OFR2 predicts that Nb₃Au₂ (I4/mmm) (+3% uniaxial strain along [001]) has a volume of 17.5 Å³ per atom. As measured, unstrained Nb3Au2 (I4/mmm) has a volume of 17.34 Å³/atom (diffraction).

PBEsol predicts that ScAl₃BN₅ (Cm) (on the lattice of GaAl3BN5) has an electron band mass of 0.54 mₑ.